Computed values

Task: estimate the DFT (PBEsol) result for MoTaCN (space group P3m1).
Answer: density 12.26 g/cm³, mean distance to the nearest neighbour 2.163 Å, lattice constant a 2.937 Å, lattice constant c 5.490 Å and mean distance from the Mo site to its 6 nearest neighbours 2.155 Å

In experiments on unstrained CaO (NaCl type, Fm-3m), the smallest direct gap is 6.88 eV (single crystal, 2 K, direct gap at X point).
Task: estimate the HSE06@PBE result for rock-salt CaO (space group Fm-3m) (+3% uniaxial strain along [001]).
Answer: calculated smallest direct gap 5.994 eV

Task: estimate the DFT (PBEsol) result for CaCu5 (space group P6/mmm) (on the lattice of YCu5).
Answer: resistivity times mean free path, ρλ (along c) 6.391 10⁻¹⁶ Ω m²

When MgO (magnesia, Fm-3m) is measured, the band gap is 7.8 eV.
Q: What does DFT (PBEsol) give for wurtzite MgO (space group P63mc)?
A: The calculated band gap is 3.37 eV.

Q: What does DFT (r2SCAN) give for SrZn2Sb2 (space group P-3m1) (+4.5% biaxial strain in the (0001) plane, other dimensions held) (remark: doubtful)?
A: The density of states within about 0.2 eV of the Fermi level is 0.045 states/eV per atom.

When unstrained PbTiO3 (P4mm) is measured, the density is 7.9 g/cm³ (single crystal). When unstrained PbTiO3 (tetragonal perovskite (E2_1), P4mm) is measured, a = 3.9, c = 4.14 Å.
Q: What does DFT (PBEsol) give for tetragonal PbTiO3 (space group P4mm) (-0.8% biaxial strain in the (001) plane)?
A: The lattice constant a is 3.830 Å, the lattice constant c is 4.383 Å, the density is 7.827 g/cm³, the mean distance to the nearest neighbour is 1.983 Å, the shortest distance from Ti to its first shell of neighbours is 1.755 Å and the longest distance from Ti to its first shell of neighbours is 1.962 Å.

Experiment gives unstrained KTaO3 (perovskite, Pm-3m) a band gap of 3.5 eV.
Q: What does HSE06@PBE give for cubic perovskite potassium tantalate (biaxially strained by -2% in the (001) plane)?
A: The calculated band gap is 3.98 eV.

Q: What does PET-OMAD-S (machine-learned potential) give for CaCu5-type YCu₅?
A: The bulk modulus is 113 GPa.

Task: estimate the DFT (PBEsol) result for CaMg₂SbAs (space group P3m1, #156) ((1,1) superlattice).
Answer: volume 25.4 Å³ per atom

When TiC (Fm-3m) is measured, the volume is 10.13 Å³/atom (diffraction).
Task: estimate the rev-vdW-DF2 result for rock-salt titanium carbide (space group Fm3̄m, #225).
Answer: volume 10.1 Å³ per atom

Measurements on Tl (P63/mmc) find a = 3.45, c = 5.514 Å (hcp, form stable below 230 C) and a density of 11.85 g/cm³ (α, hexagonal, 293 K).
Task: estimate the DFT (r2SCAN) result for hcp thallium.
Answer: lattice constant a 3.573 Å, lattice constant c 5.473 Å, density 11.22 g/cm³, mean distance to the nearest neighbour 3.427 Å, shortest distance from Tl to its first shell of neighbours 3.427 Å and longest distance from Tl to its first shell of neighbours 3.573 Å

Q: What does DFT (r2SCAN) give for ordered Ga₀.₅Al₀.₅N (space group R3m, #160)?
A: The volume is 10.9 Å³ per atom.